{"formula": "anatase-type ZrO2", "sg": "I41/amd, No. 141", "xc": "PBE", "cell volume per atom [Å^3/atom]": 14.5, "measured": "ZrO2 (P21/c): volume 11.72 Å³/atom (diffraction)"}
{"formula": "GaInO3 (gallium indium oxide)", "sg": "C2/m, No. 12", "case": "at a pressure of 8 GPa", "xc": "PBE", "cell volume per atom [Å^3/atom]": 11.5, "measured": "GaInO3 (P63/mmc) at ambient pressure: volume 11.42 Å³/atom (diffraction)"}
{"formula": "ordered AuAl1.25Ga0.75", "sg": "P-42m, No. 111", "xc": "PET-OMat-S (machine-learned potential)", "cell volume per atom [Å^3/atom]": 19.0}
{"formula": "Nb3Mo3C4 (niobium molybdenum carbide)", "sg": "P4mm, No. 99", "case": "under biaxial strain of +0.8% in the (001) plane", "xc": "PBEsol", "cell volume per atom [Å^3/atom]": 12.2}
{"formula": "Sr2MgWO6", "sg": "I4/m", "xc": "PBEsol", "cell volume per atom [Å^3/atom]": 12.4}
{"formula": "ordered Sc0.5Al0.5N", "sg": "Pna21, No. 33", "case": "under biaxial strain of -1.5% in the (100) plane", "xc": "PBEsol", "cell volume per atom [Å^3/atom]": 11.8}
{"formula": "Y2AuCuSb4 (yttrium gold copper antimonide)", "sg": "P-4m2, No. 115", "xc": "PET-MAD-S 1.6 (machine-learned potential)", "cell volume per atom [Å^3/atom]": 23.6}
{"formula": "NbSiO4", "sg": "I-4m2", "xc": "PBE", "cell volume per atom [Å^3/atom]": 11.3}
{"formula": "AlB5N6", "sg": "P-62m, No. 189", "case": "under biaxial strain of +4.5% in the (0001) plane", "xc": "GFN1-xTB (tight binding)", "cell volume per atom [Å^3/atom]": 11.0}
{"formula": "scheelite CaWO4", "xc": "r2SCAN", "cell volume per atom [Å^3/atom]": 13.0, "measured": "volume 13.04 Å³/atom (298 K, diffraction)"}
{"formula": "SrCaNiF6 (strontium calcium nickel fluoride)", "sg": "Aea2, No. 41", "xc": "PBE+U", "cell volume per atom [Å^3/atom]": 14.3}
{"formula": "SnSi11 (tin silicide)", "sg": "P3m1, No. 156", "xc": "PBEsol", "cell volume per atom [Å^3/atom]": 21.1}